Q: What does PET-OMat-S+D3(BJ) (machine-learned potential) give for Sr2OI2 in Ibam?
A: The average volume per atom is 31 Å³ per atom.
Measurements on Sr2OI2 (Ibam) find a volume of 31.09 Å³/atom (173 K, diffraction).

Task: estimate the HSE06 result for cubic NbRhPb in F4̄3m, #216.
Answer: calculated energy band gap 1.5 eV

Task: estimate the HSE06 result for tetragonal YNi₂Cu₄ in I4/mmm, #139 (constrained to the YNi₂Zn₄ lattice).
Answer: calculated energy band gap 0.0 eV

Task: estimate the PET-MAD-S 1.6 (machine-learned potential) result for tetragonal ordered ZrTa₀.₅Nb₀.₅Ge in P4̄m2, #115.
Answer: min. optical phonon freq. at Γ (imag. as negative) 106.6 1/cm

Task: estimate the PBEsol result for triclinic Na₂LiInBr₂Cl₄ in P1, #1 (+0.8% strain applied along the [100] axis) (remark: without LO-TO splitting).
Answer: highest phonon wavenumber at q = 0 (without LO–TO splitting) 272 1/cm

Task: estimate the N12 result for HfCuGaAl in Pmmm.
Answer: bulk modulus K 108 GPa

Q: What does HSE06+D3(BJ) give for Sb2SSeTe in P21/m (+2% biaxial strain in the (010) plane)?
A: The calculated direct gap E_g,dir is 0.542 eV, the strain energy E_s is 4.094 meV per atom and the average of the two in-plane principal stresses (tension taken as positive) is 1.060 GPa.

Task: estimate the r2SCAN+D3(BJ) result for CaBiS2Br in C2/m.
Answer: min. optical phonon freq. at Γ (imag. as negative) 31.89 1/cm, direction-averaged lattice contribution to the thermal conductivity at 300 K 1.843 W/m-K and average lattice thermal conductivity of the isotopically pure crystal at 300 K 1.851 W/m-K

Q: What does PBEsol give for YZrCu2 in Fm-3m?
A: The E_f is -0.1 eV atom⁻¹.

Task: estimate the SCAN result for hexagonal TiBiS₂ in P6̄m2, #187.
Answer: density of electronic states g(E) within roughly 0.2 eV on either side of the Fermi level 0.276 states/eV per atom, average band velocity magnitude at E_F 7.284 10⁵ m/s, DOS spin polarization near E_F 7.30 % and max. atomic spin moment m_s 0.696 μB

Task: estimate the PBEsol result for hexagonal-diamond Ge in P63/mmc.
Answer: average volume per atom 23 Å³ per atom
Measurements on Ge (Fd-3m) find a volume of 22.63 Å³/atom (298 K, diffraction).

Q: What does AM05 give for tetragonal ordered Ga₀.₂Al₀.₈N in I4/m, #87?
A: The calculated direct gap E_g,dir is 3.754 eV.